First-principles data

orthorhombic Cu2 S2 Se2 Sn1 Zn1 [Fmm2] by PBEsol -> mean atomic volume 21.0 Å^3/atom
ZnSnSb2 [I-42d], -1% uniaxial strain along [110] by PBEsol -> mean atomic volume 30.9 Å^3/atom
monoclinic Cu3 S1 Se2 Ta1 Te1 [Cm] by PBEsol -> mean atomic volume 22.2 Å^3/atom
perovskite KZnF3 [Pm-3m], at 15 GPa by TPSS -> mean atomic volume 11.9 Å^3/atom; vs experiment: KZnF3 (Pm-3m) at ambient pressure: volume = 13.29 Å³/atom (diffraction)
trigonal Cl2 S1 Zn2 [P-3m1] by rVV10 -> mean atomic volume 19.8 Å^3/atom
monoclinic Bi1 O8 Sb1 V2 [P2] by r2SCAN+D3(BJ)-ATM -> mean atomic volume 15.5 Å^3/atom
trigonal Hf1 N3 Ti1 V1 [P3m1] by MS-PBEl -> mean atomic volume 10.0 Å^3/atom
tetragonal Ge1 O4 Ti1 [I-4m2] by r²SCAN -> mean atomic volume 11.0 Å^3/atom
Ta2Cu [I4/mmm] by N12 -> mean atomic volume 15.8 Å^3/atom
trigonal Li1 O2 Rb1 Zn1 [P3m1] by PET-OMAD-S (machine-learned potential) -> mean atomic volume 13.3 Å^3/atom
SnGeAs2 [I-42d] by r²SCAN (remark: doubtful: it relaxed to a cell whose proportions differ from the given one's by over 8%) -> mean atomic volume 25.6 Å^3/atom
tetragonal Ag2 Hf1 [P4/nmm] by PBEsol -> mean atomic volume 18.3 Å^3/atom
β-PbO2 [P42/mnm], +1.5% biaxial strain in the (110) plane by HSE06 -> mean atomic volume 14.2 Å^3/atom; vs experiment: unstrained PbO2 (P42/mnm): volume = 13.88 Å³/atom (diffraction)
orthorhombic Mn2 S4 Sn1 [Cmmm] by MACE-MPA-0 (machine-learned potential) -> mean atomic volume 20.3 Å^3/atom
orthorhombic Sc1 Zr1 [Pmma], 1 + 1 superlattice by PBEsol -> mean atomic volume 22.7 Å^3/atom
trigonal S1 Se3 Sn3 Te2 [P3m1] by r2SCAN+D3(BJ) -> mean atomic volume 27.7 Å^3/atom
tetragonal Cd1 Na1 O4 P1 [I-4], -3% biaxial strain in the (100) plane by r²SCAN -> mean atomic volume 14.9 Å^3/atom; vs experiment: unstrained Cd1 Na1 O4 P1 (Pna21): volume = 12.71 Å³/atom (diffraction)
osbornite (TiN), +2% biaxial strain in the (111) plane by PET-MAD-S 1.6 (machine-learned potential) -> mean atomic volume 9.8 Å^3/atom; vs experiment: unstrained TiN (Fm-3m): volume = 9.51 Å³/atom (diffraction)
cubic Co1 Mn1 [Pm-3m] by HISS (remark: doubtful) -> mean atomic volume 15.3 Å^3/atom
orthorhombic ordered Hg0.4Zn0.6S0.4Te0.6 [Imm2], +1% uniaxial strain along [100] by Stillinger-Weber (force field) -> mean atomic volume 26.7 Å^3/atom
B3PSb2 [P3m1] by PET-OMat-S+D3(BJ) (machine-learned potential) -> mean atomic volume 15.7 Å^3/atom
trigonal C1 N1 Ta2 [P3m1], -2% biaxial strain in the (0001) plane by r²SCAN -> mean atomic volume 13.2 Å^3/atom
orthorhombic Mo4 Pt3 Rh1 [Amm2] by OFR2 -> mean atomic volume 14.8 Å^3/atom
orthorhombic Ag3 Ca1 Ga2 [Cmmm] by optB88-vdW -> mean atomic volume 20.0 Å^3/atom